DFT results

crystal, space group, system, functional, remark, result, measured
Sb2Se3, -, ultrathin sheet, PW91, -, average in-plane Young's modulus Y2D 65.65 N/m, -
Zn4Se3Te, P3m1, -, SevenNet-0 (machine-learned potential), -, V/N 25 Å^3/atom, -
CaF2-type CoSi2, -, +1% [111] uniaxial strain, PBE, -, density of states within about 0.2 eV of the Fermi energy 0.354 states/eV per atom; average Fermi velocity 7.280 10⁵ m/s; energy relative to the unstrained structure 0.885 meV/atom; uniaxial tensile stress (negative in compression) 2.238 GPa, -
Sc3PbC, Pm-3m, +1.5% biaxial (001) strain at constant perpendicular cell length, PET-MAD-S 1.6 (machine-learned potential), -, energy relative to the unstrained structure 5.965 meV/atom; mean in-plane stress (negative in compression) 3.229 GPa, -
Si2GeO6, C2, ε_biax = +1.5% in the (001) plane, PBE, doubtful, hole effective mass (harmonic mean over directions) 3.342 m_0, -
LaLu3S4, Pm-3m, -, PBE, -, bulk elastic modulus 95 GPa, -
SnSe2, -, ultrathin sheet, PBE+D3(BJ), -, ionization potential 6.0 eV, -
MgZnGa4O8, F-43m, -, PBEsol, -, V/N 10 Å^3/atom, -
NiSbTe4, P2/m, -, PBEsol, -, density of states within about 0.2 eV of the Fermi energy 0.597 states/eV per atom, -
FeTi2S4, C2/m, ε_biax = +3% in the (001) plane, PBEsol, "doubtful: the average over energy may be far from the value at the Fermi level itself, and can even change the other way", density of states within about 0.2 eV of the Fermi energy 0.571 states/eV per atom, -
GeSnO4, Cmmm, -, GW (G0W0@PBE), -, computed band gap Eg 2.2 eV, -
Ni3Ga2Sb2, C2/m, +3% [100] uniaxial strain, PBE, -, unit-cell parameter a 12.65 angstrom; b-axis length 3.782 angstrom; lattice parameter c 5.678 angstrom; mass density 7.566 g/cm3; average nearest-neighbor distance 2.456 angstrom; smallest first-neighbour distance of gallium 2.413 angstrom, -
NdS, Fm-3m, -2% biaxial strain in the (001) plane, PBE, -, mass density 6.286 g/cm3; average nearest-neighbor distance 2.834 angstrom; smallest first-neighbour distance of sulfur 2.834 angstrom; largest S–ligand distance in the first coordination shell 2.900 angstrom; (001) out-of-plane strain 0.289 %, "unstrained NdS (cubic, Fm-3m): density 6.24 g/cm³"
InGaN2, P-4m2, "-3% biaxial strain in the (001) plane, other dimensions held", GFN1-xTB (tight binding), -, energy relative to the unstrained structure 17.54 meV/atom; mean in-plane stress (negative in compression) -6.758 GPa, -
LiPt4Au2Cd, Pmmm, -1.2% biaxial strain in the (001) plane, PBE, -, V/N 16 Å^3/atom, -
Mg3ZnO4, Cmmm, ε_biax = +2.4% in the (001) plane, PBEsol, -, energy relative to the unstrained structure 11.36 meV/atom; mean in-plane stress (negative in compression) 8.140 GPa, -
CaTi2GeO6, Fm-3m, -, PBEsol, -, conduction-band effective mass 0.55 m_0, -
Ba3ZrSn2O9, P4/mmm, P = 8 GPa, PBE, -, computed band gap Eg 2.1 eV, -
Ru2GeSi, P2_1, "+1.5% [010] uniaxial strain, lateral dimensions fixed", HSE06, "doubtful: the step to a band edge, which was taken from another method's bands, may not hold here", computed band gap Eg 0.6 eV, "unstrained RuSi0.5Ge0.5 (alloy, P213): band gap 0.2 eV (electrical transport)"
ZrPtSi, F-43m, -, optB88-vdW, -, V/N 19 Å^3/atom, "ZrPtSi (Pnma): volume 16.17 Å³/atom (295 K, diffraction)"
YScIn2N4, Pmmm, +2% uniaxial strain along [001], PBEsol, -, unit-cell parameter a 3.278 angstrom; b-axis length 4.675 angstrom; lattice parameter c 6.716 angstrom; mass density 6.770 g/cm3; average nearest-neighbor distance 2.310 angstrom; smallest first-neighbour distance of nitrogen 2.280 angstrom, -
Nb3TiO8, Cmmm, "-4.5% [010] uniaxial strain, lateral dimensions fixed", MACE-MPA-0 (machine-learned potential), -, energy relative to the unstrained structure 35.46 meV/atom; uniaxial tensile stress (negative in compression) -22.68 GPa, -
ReNCl4, I4, +0.8% [001] uniaxial strain, LDA, -, computed Eg (direct) 1.126 eV, -
Ba2SrTi3O9, P3m1, -2% [1-100] uniaxial strain, PBE, -, energy relative to the unstrained structure 2.795 meV/atom; uniaxial tensile stress (negative in compression) -3.919 GPa, -
beta-LiAg, Pm-3m, -, PBEsol, -, average nearest-neighbor distance 2.693 angstrom; unit-cell parameter a 3.109 angstrom; average distance from the Li site to its 8 nearest neighbors 2.693 angstrom, a = 3.174 Å (cubic)
SnSeTe, P3m1, -, PET-OMAD-S (machine-learned potential), doubtful: it includes the strain energy of another functional's geometry, formation energy from the elements -0.2 eV atom⁻¹, -
TiVGe4, F222, -, revPBE, -, lowest optical phonon frequency at Γ (imaginary shown as negative) 62.99 1/cm, -
InAl2Sb3, P1, +1.5% [001] uniaxial strain, r2SCAN, -, hole effective mass (harmonic mean over directions) 0.147 m_0; energy relative to the unstrained structure 1.787 meV/atom; uniaxial tensile stress (negative in compression) 1.179 GPa, -
Pb6CdZnSe8, P2/m, -1.5% biaxial strain in the (001) plane, PBE, -, energy relative to the unstrained structure 2.484 meV/atom; mean in-plane stress (negative in compression) -0.943 GPa, -
Hf3CrN4, C2/m, on the lattice of Ti3CrN4, PBE, -, density of states within about 0.2 eV of the Fermi energy 0.240 states/eV per atom; spin polarization around the Fermi energy -50.99 %; maximum atom-resolved spin moment 0.962 μB, -
LuInGa2O6, P-3m1, ε_biax = -2% in the (0001) plane, PBEsol, -, unit-cell parameter a 3.305 angstrom; lattice parameter c 12.07 angstrom; mass density 7.638 g/cm3; average nearest-neighbor distance 1.983 angstrom; smallest first-neighbour distance of lutetium 2.178 angstrom; largest Lu–ligand distance in the first coordination shell 2.178 angstrom, -
YGa4BN6, P3m1, -, MACE-MPA-0 (machine-learned potential), -, lowest optical phonon frequency at Γ (imaginary shown as negative) -81.97 1/cm, -